{"formula": "Cd3Be3S5Se", "sg": "P3m1", "case": "neutral sulfur vacancy (V(S)) (site 3 of 5), 36-atom supercell", "xc": "DFT (r2SCAN)", "calculated largest gap near EF [eV]": 0.887, "calculated energy gap between occupied and unoccupied states [eV]": 0.660}
{"formula": "InGa2AlO6", "sg": "R3", "case": "neutral aluminum vacancy (V(Al)), 40-atom supercell", "xc": "DFT (LDA)", "calculated largest gap near EF [eV]": 2.728, "calculated energy gap between occupied and unoccupied states [eV]": 0.000}
{"formula": "SrCaH4", "sg": "P4/mmm", "case": "substitutional oxygen on the hydrogen site (O(H)), 12.5% O-doped", "xc": "DFT (PBE)", "calculated largest gap near EF [eV]": 1.420, "calculated energy gap between occupied and unoccupied states [eV]": 0.000}
{"formula": "beta-NaS", "sg": "P63/mmc", "xc": "DFT (r2SCAN)", "calculated largest gap near EF [eV]": 1.594, "calculated energy gap between occupied and unoccupied states [eV]": 1.594}
{"formula": "K2MnS2", "sg": "Ibam", "case": "substitutional arsenic on the sulfur site (As(S)), 12.5% As-doped", "xc": "hybrid DFT (HSE06)", "remark": "not the ground state", "calculated largest gap near EF [eV]": 1.403, "calculated energy gap between occupied and unoccupied states [eV]": 0.903, "net spin magnetic moment per cell [μ_B]": 19, "maximum spin magnetic moment on a single atom [μ_B]": 4.287}
{"formula": "Sc2InN3", "sg": "P-3m1", "case": "under +3% of biaxial strain in the (0001) plane ({111} on the underlying cubic axes)", "xc": "r2SCANh", "calculated largest gap near EF [eV]": 2.131, "calculated energy gap between occupied and unoccupied states [eV]": 2.131}
{"formula": "HfTiO4 (hafnium titanate)", "sg": "Pmc21", "case": "neutral hafnium vacancy (V(Hf)), 24-atom supercell", "xc": "DFT (LDA)", "calculated largest gap near EF [eV]": 2.688, "calculated energy gap between occupied and unoccupied states [eV]": 0.000, "lab value": "HfTiO4 (orthorhombic, Pbcn): optical gap = 3.42 eV (nanostructure, nanocrystalline sputtered film, allowed indirect transition, optical transmission)"}
{"formula": "β-Si3N4", "sg": "P63/m", "case": "Ge substituting for N (site 1 of 2), 1 in 16", "xc": "PBE0", "remark": "doubtful", "calculated largest gap near EF [eV]": 1.931, "net spin magnetic moment per cell [μ_B]": 0.000, "maximum spin magnetic moment on a single atom [μ_B]": 0.000, "lab value": "undoped Si3N4 (amorphous): band gap = 5.0 eV (stoichiometric)"}
{"formula": "H3OCl", "case": "sheet", "xc": "hybrid DFT (HSE06)", "calculated largest gap near EF [eV]": 7.237, "calculated energy gap between occupied and unoccupied states [eV]": 7.237}
{"formula": "RbKAl2F8", "sg": "Cmmm", "case": "substitutional gallium on the aluminum site (Ga(Al)), site fraction 1/4", "xc": "DFT (r2SCAN)", "calculated largest gap near EF [eV]": 7.455, "calculated energy gap between occupied and unoccupied states [eV]": 7.455}
{"formula": "Cd3S2Se", "sg": "P31m", "xc": "PBE0@PBE", "calculated largest gap near EF [eV]": 2.669, "calculated energy gap between occupied and unoccupied states [eV]": 2.669}
{"formula": "SnPtS4", "sg": "Imma", "case": "neutral oxygen interstitial (O(i)), 24-atom supercell", "xc": "HSE06@PBE", "calculated largest gap near EF [eV]": 1.526, "calculated energy gap between occupied and unoccupied states [eV]": 1.526}
{"formula": "ScGa2AlO6", "sg": "R3", "case": "neutral Al-on-Sc antisite, 40-atom cell", "xc": "DFT (PBEsol)", "calculated largest gap near EF [eV]": 3.784, "calculated energy gap between occupied and unoccupied states [eV]": 3.784}
{"formula": "YSc5N6", "sg": "P2/m", "xc": "r2SCANh", "calculated largest gap near EF [eV]": 0.894, "calculated energy gap between occupied and unoccupied states [eV]": 0.894}
{"formula": "Al4Se3S", "sg": "P3m1", "case": "substitutional chlorine on the sulfur site (Cl(S)), site fraction 1/4", "xc": "PBE+D3(BJ)", "calculated largest gap near EF [eV]": 0.546, "calculated energy gap between occupied and unoccupied states [eV]": 0.000}
{"formula": "Mg2ZnSTe2", "sg": "P3m1", "xc": "HSE06@PBE", "calculated largest gap near EF [eV]": 1.357, "calculated energy gap between occupied and unoccupied states [eV]": 1.357}
{"formula": "Pb2ScNbO6", "sg": "Amm2", "xc": "hybrid DFT (HSE06)", "calculated largest gap near EF [eV]": 3.745, "calculated energy gap between occupied and unoccupied states [eV]": 3.745, "lab value": "Pb2ScNbO6 (alloy, Pm-3m): band gap = 3.2 eV (optical absorption edge)"}
{"formula": "Mo2SSe3", "sg": "P3m1", "case": "neutral selenium antisite on the molybdenum site (Se(Mo)) (next to 3 S and 3 Se), 24-atom supercell", "xc": "DFT (r2SCAN)", "calculated largest gap near EF [eV]": 0.429, "calculated energy gap between occupied and unoccupied states [eV]": 0.000}
{"formula": "baddeleyite-type TaNO", "xc": "hybrid DFT (HSE06)", "calculated largest gap near EF [eV]": 3.073, "calculated energy gap between occupied and unoccupied states [eV]": 3.073, "lab value": "band gap = 2.4 eV (powder, metal-loaded photocatalyst)"}
{"formula": "Mg3GaAlO6", "sg": "R3m", "case": "neutral oxygen vacancy (V(O)) (site 3 of 6), 44-atom supercell", "xc": "HSE03", "calculated largest gap near EF [eV]": 2.416, "calculated energy gap between occupied and unoccupied states [eV]": 2.416}
{"formula": "alpha-cristobalite silica", "case": "neutral copper interstitial (Cu(i)), 24-atom supercell", "xc": "hybrid DFT (HSE06)", "remark": "doubtful", "calculated largest gap near EF [eV]": 2.329, "lab value": "undoped SiO2 (quartz, P3121): band gap = 9.0 eV (approximate)"}
{"formula": "SbSeI", "sg": "Pnma", "xc": "HSE06@PBE", "calculated largest gap near EF [eV]": 2.042, "calculated energy gap between occupied and unoccupied states [eV]": 2.042, "lab value": "band gap = 1.61 eV (SbSI type)"}
{"formula": "SnSi4C5", "sg": "R3m", "case": "substitutional antimony on the silicon site (Sb(Si)) (site 2 of 4), site fraction 1/12", "xc": "hybrid DFT (HSE06)", "remark": "doubtful", "calculated largest gap near EF [eV]": 1.016, "net spin magnetic moment per cell [μ_B]": 0.500, "maximum spin magnetic moment on a single atom [μ_B]": 0.067}
{"formula": "Sr2MgB2O6", "sg": "C2/m", "case": "substitutional germanium on the boron site (Ge(B)), 25% Ge-doped", "xc": "HSE06@PBE", "calculated largest gap near EF [eV]": 2.326, "calculated energy gap between occupied and unoccupied states [eV]": 1.424, "net spin magnetic moment per cell [μ_B]": 1, "maximum spin magnetic moment on a single atom [μ_B]": 0.173, "lab value": "undoped Sr2MgB2O6 (C2/m): optical gap = 7.21 eV (single crystal, UV cut-off edge in transmission)"}